Computed values

Experiment gives GaS (P63/mmc) a thermal conductivity of 10 W/(m K) (single crystal, in the basal plane, 295 K, steady-state heat flow). Within PET-OMat-S+D3(BJ) (machine-learned potential), GaS (R-3m) is found to have a direction-averaged lattice contribution to the thermal conductivity at 300 K of 19.21 W/m·K, a lattice thermal conductivity perpendicular to the c axis at 300 K of 27.32 W/m·K, a c-axis lattice thermal conductivity at 300 K of 2.973 W/m·K and a mean κ_lat of the monoisotopic crystal at T = 300 K of 20.07 W/m·K.
In2GaN3 (P-3m1) was studied in PET-OMat-S+D3(BJ) (machine-learned potential), where its direction-averaged lattice contribution to the thermal conductivity at 300 K equals 4.168 W/m·K, its lattice thermal conductivity perpendicular to the c axis at 300 K equals 4.041 W/m·K, its c-axis lattice thermal conductivity at 300 K equals 4.422 W/m·K and its mean κ_lat of the monoisotopic crystal at T = 300 K equals 4.172 W/m·K.
In experiments on ZrO2 (cubic, Fm-3m), the thermal conductivity is 2 W/(m K) (ceramic). Within PET-OMat-S+D3(BJ) (machine-learned potential), ZrO2 (Pnma) is found to have a direction-averaged lattice contribution to the thermal conductivity at 300 K of 12.01 W/m·K and a mean κ_lat of the monoisotopic crystal at T = 300 K of 12.15 W/m·K.
LuO₂ (C2/m) was studied in PET-OMAD-S (machine-learned potential), where its direction-averaged lattice contribution to the thermal conductivity at 300 K equals 3.849 W/m·K and its mean κ_lat of the monoisotopic crystal at T = 300 K equals 3.850 W/m·K.
In7AlAs8 (F-43m) was studied in PET-MAD-S 1.6+D3(BJ) (machine-learned potential), where its direction-averaged lattice contribution to the thermal conductivity at 300 K equals 15.01 W/m·K and its mean κ_lat of the monoisotopic crystal at T = 300 K equals 15.03 W/m·K.
RbSe (P6̄m2) was studied in PET-MAD-S 1.6 (machine-learned potential), where its direction-averaged lattice contribution to the thermal conductivity at 300 K equals 0.744 W/m·K, its lattice thermal conductivity perpendicular to the c axis at 300 K equals 0.833 W/m·K, its c-axis lattice thermal conductivity at 300 K equals 0.566 W/m·K and its mean κ_lat of the monoisotopic crystal at T = 300 K equals 0.750 W/m·K.
Within r²SCAN, CdMgO₃Zn (P3m1) ((0001) biaxial strain, ε = -0.5%) is found to have a direction-averaged lattice contribution to the thermal conductivity at 300 K of 16.74 W/m·K, a lattice thermal conductivity perpendicular to the c axis at 300 K of 21.16 W/m·K, a c-axis lattice thermal conductivity at 300 K of 7.897 W/m·K and a mean κ_lat of the monoisotopic crystal at T = 300 K of 17.87 W/m·K.
CuKS (P6̄m2) was studied in r²SCAN (remark: doubtful: two programs disagree under PBEsol), where its direction-averaged lattice contribution to the thermal conductivity at 300 K equals 4.262 W/m·K and its mean κ_lat of the monoisotopic crystal at T = 300 K equals 4.355 W/m·K.
Experiment gives unstrained CaMg2Sb2 (P-3m1) a thermal conductivity of 4.55 W/(m K) (polycrystal, 295 K, laser flash). CaMg₂Sb₂ (P3̄m1) ([112̄0] axis strained uniaxially by +1%) was studied in PET-OMat-S (machine-learned potential), where its direction-averaged lattice contribution to the thermal conductivity at 300 K equals 4.213 W/m·K, its lattice thermal conductivity perpendicular to the c axis at 300 K equals 4.306 W/m·K, its c-axis lattice thermal conductivity at 300 K equals 4.027 W/m·K and its mean κ_lat of the monoisotopic crystal at T = 300 K equals 4.254 W/m·K.
Within GGA-PBEsol, AsGa₂Sb (P3m1) ((3+3) SL) is found to have a direction-averaged lattice contribution to the thermal conductivity at 300 K of 15.44 W/m·K, a lattice thermal conductivity perpendicular to the c axis at 300 K of 17.56 W/m·K, a c-axis lattice thermal conductivity at 300 K of 11.21 W/m·K and a mean κ_lat of the monoisotopic crystal at T = 300 K of 15.70 W/m·K.
Within r²SCAN, MgO₂Zn (C2/m) is found to have a direction-averaged lattice contribution to the thermal conductivity at 300 K of 9.862 W/m·K and a mean κ_lat of the monoisotopic crystal at T = 300 K of 10.03 W/m·K.
scandium oxysulfide (P3̄m1) ([0001] axis strained uniaxially by -4.5%) was studied in PET-OMat-S+D3(BJ) (machine-learned potential), where its direction-averaged lattice contribution to the thermal conductivity at 300 K equals 17.47 W/m·K, its lattice thermal conductivity perpendicular to the c axis at 300 K equals 18.33 W/m·K, its c-axis lattice thermal conductivity at 300 K equals 15.73 W/m·K and its mean κ_lat of the monoisotopic crystal at T = 300 K equals 17.60 W/m·K.
In experiments on unstrained ZnO (P63mc), the thermal conductivity is 60 W/(m K) (ceramic, 298 K, 0.5% porosity). zinc oxide (F4̄3m) (strained +2.25% in shear between [001] and [110]) was studied in PET-OMat-S (machine-learned potential), where its direction-averaged lattice contribution to the thermal conductivity at 300 K equals 51.25 W/m·K and its mean κ_lat of the monoisotopic crystal at T = 300 K equals 56.38 W/m·K.
Within GGA-PBEsol, aluminum arsenate (I4̄) (remark: doubtful: two programs disagree under PBEsol) is found to have a direction-averaged lattice contribution to the thermal conductivity at 300 K of 7.719 W/m·K, a lattice thermal conductivity perpendicular to the c axis at 300 K of 8.662 W/m·K, a c-axis lattice thermal conductivity at 300 K of 5.831 W/m·K and a mean κ_lat of the monoisotopic crystal at T = 300 K of 7.721 W/m·K.
MgSe₂Zn (R3m) ((0001) biaxial strain, ε = -3%) was studied in r²SCAN, where its direction-averaged lattice contribution to the thermal conductivity at 300 K equals 14.54 W/m·K, its lattice thermal conductivity perpendicular to the c axis at 300 K equals 15.27 W/m·K, its c-axis lattice thermal conductivity at 300 K equals 13.10 W/m·K and its mean κ_lat of the monoisotopic crystal at T = 300 K equals 15.45 W/m·K.
Within PET-OMAD-S (machine-learned potential), silver aluminum selenide (P4̄m2) ((001) biaxial strain, ε = -0.75%) is found to have a direction-averaged lattice contribution to the thermal conductivity at 300 K of 1.633 W/m·K, a lattice thermal conductivity perpendicular to the c axis at 300 K of 1.900 W/m·K, a c-axis lattice thermal conductivity at 300 K of 1.099 W/m·K and a mean κ_lat of the monoisotopic crystal at T = 300 K of 1.641 W/m·K.
LiBaBi (P4/nmm) was studied in r²SCAN, where its direction-averaged lattice contribution to the thermal conductivity at 300 K equals 2.568 W/m·K, its lattice thermal conductivity perpendicular to the c axis at 300 K equals 2.988 W/m·K, its c-axis lattice thermal conductivity at 300 K equals 1.728 W/m·K and its mean κ_lat of the monoisotopic crystal at T = 300 K equals 2.597 W/m·K.
1T-hafnium disulfide (P3̄m1) was studied in PET-MAD-S 1.6+D3(BJ) (machine-learned potential), where its direction-averaged lattice contribution to the thermal conductivity at 300 K equals 12.12 W/m·K, its lattice thermal conductivity perpendicular to the c axis at 300 K equals 17.22 W/m·K, its c-axis lattice thermal conductivity at 300 K equals 1.928 W/m·K and its mean κ_lat of the monoisotopic crystal at T = 300 K equals 12.23 W/m·K.
Within PET-OMAD-S (machine-learned potential), HZO (Cmmm) (pressure: 6 GPa) is found to have a direction-averaged lattice contribution to the thermal conductivity at 300 K of 16.84 W/m·K and a mean κ_lat of the monoisotopic crystal at T = 300 K of 16.98 W/m·K.
NaBeP (P-6m2) was studied in GGA-PBEsol (remark: doubtful: two programs disagree under PBEsol), where its direction-averaged lattice contribution to the thermal conductivity at 300 K equals 13.76 W/m·K, its lattice thermal conductivity perpendicular to the c axis at 300 K equals 17.90 W/m·K, its c-axis lattice thermal conductivity at 300 K equals 5.484 W/m·K and its mean κ_lat of the monoisotopic crystal at T = 300 K equals 13.76 W/m·K.
Within r²SCAN, Mg₃O₄Zn (Pm3̄m) ((001) biaxial strain, ε = -1%) is found to have a direction-averaged lattice contribution to the thermal conductivity at 300 K of 28.22 W/m·K, a lattice thermal conductivity perpendicular to the c axis at 300 K of 29.33 W/m·K, a c-axis lattice thermal conductivity at 300 K of 26.00 W/m·K and a mean κ_lat of the monoisotopic crystal at T = 300 K of 29.48 W/m·K.
magnesium cyanamide (R3̄m) was studied in PET-MAD-S 1.6 (machine-learned potential), where its direction-averaged lattice contribution to the thermal conductivity at 300 K equals 23.82 W/m·K, its lattice thermal conductivity perpendicular to the c axis at 300 K equals 22.63 W/m·K, its c-axis lattice thermal conductivity at 300 K equals 26.20 W/m·K and its mean κ_lat of the monoisotopic crystal at T = 300 K equals 24.69 W/m·K.
Within r²SCAN, Hf₂O₈TiZr (Immm) (remark: doubtful: two programs disagree under PBEsol) is found to have a direction-averaged lattice contribution to the thermal conductivity at 300 K of 8.344 W/m·K and a mean κ_lat of the monoisotopic crystal at T = 300 K of 8.376 W/m·K.
As measured, GaP0.5As0.5 (alloy, F-43m) has a thermal conductivity of 0.14 W/(cm K) (polycrystal, 273 K, Te-, Se- or Si-doped, n = 2-4e18 cm-3). CuAu-ordered Ga2AsP (P-4m2) (1 + 1 superlattice) was studied in PET-OMat-S (machine-learned potential), where its direction-averaged lattice contribution to the thermal conductivity at 300 K equals 33.22 W/m·K, its lattice thermal conductivity perpendicular to the c axis at 300 K equals 34.57 W/m·K, its c-axis lattice thermal conductivity at 300 K equals 30.50 W/m·K and its mean κ_lat of the monoisotopic crystal at T = 300 K equals 34.00 W/m·K.